Calculated properties

According to DFT (r2SCAN), NaLaHfSnO6 [I-4] (+1.6% uniaxial strain along [110]) has a volume per atom of 13 Å³ per atom.

According to DFT-PBE, CaH2 [P42/mnm] (at 16 GPa) has a lattice parameter a of 4.341 Å, a c lattice constant of 3.637 Å, a theoretical density of 2.040 g/cc, an average nearest-neighbor distance of 2.019 Å and an average nearest-neighbor distance at the 6-coordinate Ca site of 2.073 Å. Experiment gives CaH2 (distorted PbCl2 type, Pnma) at ambient pressure a density of 1.9 g/cm³.

According to PET-OMat-S (machine-learned potential), ordered Sc<sub>0.875</sub>In<sub>0.125</sub>N [C2/m] has a lowest zone-center optical phonon frequency (negative if imaginary) of 113.2 cm-1.

According to DFT-PBEsol, niobium monophosphide [P6<sub>3</sub>/mmc] has an electronic density of states near the Fermi level (within about 0.2 eV) of 0.413 states/eV per atom, a shear modulus (VRH average) of 115.4 GPa, an E<sub>VRH</sub> of 290.1 GPa, an energy relative to the I41md phase of 56.45 meV/atom, a Poisson's ratio (Voigt–Reuss–Hill average) of 0.257 and a polycrystalline longitudinal sound velocity of 7.294 km/s.

At the DFT-PBE level, Mn<sub>3</sub>Co<sub>6</sub>Ga<sub>2</sub>Si [P-3m1] (remark: doubtful: the average over energy may be far from the value at the Fermi level itself, and can even change the other way) shows an electron spin polarization in an energy window around E<sub>F</sub> of 72.05 %.

According to PET-OMat-S (machine-learned potential), PdCoNi<sub>2</sub> [F-43m] has a formation energy of 0.2 eV per atom.

According to DFT-PBEsol, Fe<sub>7</sub>Co<sub>5</sub>Ni<sub>2</sub> [P2/m] (under uniaxial strain of +2% in the [001] direction, other dimensions fixed) has a net spin moment of 2.1 μB per atom.

According to DFT-PBE, orthorhombic PtSi [Pnma] (-1% biaxial strain in the (001) plane) has a volume per atom of 15 Å³ per atom. Measurements on unstrained PtSi (Pnma) find a volume of 14.95 Å³/atom (diffraction).

According to PET-OMat-S (machine-learned potential), Sn3Ge3Si2 [P3m1] has a formation energy of 0.1 eV per atom.

According to DFT-PBEsol, PtAgCuNi [Pmmm] has an average band velocity magnitude at E<sub>F</sub> of 4.268 10⁵ m/s.

According to DFT-PBEsol, Ru<sub>2</sub>Ni<sub>2</sub>Cu [C2/m] (-1.6% (100) biaxial strain) has a volume per atom of 12 Å³ per atom.

According to GFN1-xTB (tight binding), rhombohedral moly disulfide (-0.75% (0001) biaxial strain) (remark: doubtful: it relaxed to a cell whose proportions differ from the given one's by over 8%; without LO-TO splitting) has a highest-frequency Γ mode without LO–TO splitting of 408 cm-1. As measured, unstrained MoS2 (P63/mmc) has a highest zone-centre phonon of 470 cm⁻¹ (300 K, infrared reflectivity).

According to SevenNet-0+D3(BJ) (machine-learned potential), gallium monosulfide [R-3m] ((0001) in-plane biaxial strain of +2.4%, no out-of-plane cell relaxation) has a strain-induced change in total energy of 9.023 meV/atom and a ⟨σ<sub>∥</sub>⟩ (tension positive) of 2.591 GPa.

According to DFT-PBE, AgAu<sub>3</sub>S<sub>2</sub> [C2/m] (cell parameters taken from KAu<sub>3</sub>S<sub>2</sub>) has a calculated E<sub>g</sub> (direct) of 0.519 eV.

At the DFT (LDA) level, GaGeSbSe4 [I-4m2] shows a theoretical density of 6.038 g/cc, an average nearest-neighbor distance of 2.667 Å, a lattice parameter a of 5.488 Å, a c lattice constant of 10.59 Å and a mean first-shell distance ⟨R⟩ for the Se site of 2.724 Å.

At the EAM (force field) level, NiAl<sub>2</sub> [P-3m1] (uniaxially strained by -0.8% along [0001]) shows a lowest zone-center optical phonon frequency (negative if imaginary) of 158.7 cm-1.